Calculated properties

When monoclinic In2O3 (C2/m) (under an applied pressure of 10 GPa) is calculated with PET-OMat-S+D3(BJ) (machine-learned potential), the average volume per atom is 11.8 Å3/atom. Measurements on In2O3 (R-3c) at ambient pressure find a volume of 12.61 Å³/atom (diffraction).
We ran rev-vdW-DF2 on rhombohedral S (R-3m) and found that its average volume per atom is 21.2 Å3/atom. Experiment gives S (Fddd) a volume of 25.76 Å³/atom (298 K, diffraction).
When Br (Cmce) is calculated with HSE06+D3, the average volume per atom is 35.8 Å3/atom. Measurements on it find a volume of 32.25 Å³/atom (80 K, diffraction).
We ran PET-OMat-S+D3(BJ) (machine-learned potential) on NaNbO3 (Pm-3m) (at 2 GPa) and found that its average volume per atom is 12.5 Å3/atom. Measurements on NaNbO3 (Pm-3m) at ambient pressure find a volume of 12.24 Å³/atom (diffraction).
We ran OFR2 on tetragonal Hf2TiRu (P4/mmm) (+1.5% (001) biaxial strain) and found that its average volume per atom is 18.2 Å3/atom.
When tetragonal TiNb2NiCu6 (P4mm) is calculated with DFT (LDA), the average volume per atom is 12.6 Å3/atom.
When BaZnHgGa2 (Imm2) is calculated with HSE12s, the average volume per atom is 24.2 Å3/atom.
When TiS (P63/mmc) is calculated with DFT-r2SCAN, the average volume per atom is 14.8 Å3/atom. In experiments on it, the volume is 15.18 Å³/atom (diffraction).
We ran DFT-r2SCAN on trigonal HfW4Si3C8 (P3m1) and found that its average volume per atom is 12.3 Å3/atom.
We ran SOGGA on orthorhombic ordered Hg0.75Zn0.25Se (Amm2) (+1% (100) biaxial strain) and found that its average volume per atom is 27.2 Å3/atom.
When C6H6INO (P21) (at 0.5 GPa) is calculated with HSE06+D3, the average volume per atom is 11.2 Å3/atom.
When rhombohedral W2ZnC (R-3m) is calculated with PET-OMAD-S (machine-learned potential), the average volume per atom is 12.8 Å3/atom.
We ran DFT-r2SCAN on rhombohedral Rh4NiSi2 (R-3m) and found that its average volume per atom is 13.2 Å3/atom.
We ran DFT-PBEsol on NiCu (P3m1) (at 2 GPa) and found that its average volume per atom is 10.7 Å3/atom.
When trigonal HgSiSe (P3m1) (under an applied pressure of 1 GPa) is calculated with DFT-PBEsol, the average volume per atom is 21.1 Å3/atom.
When orthorhombic TiIrGe (Pnma) is calculated with DFT-r2SCAN, the average volume per atom is 15.2 Å3/atom.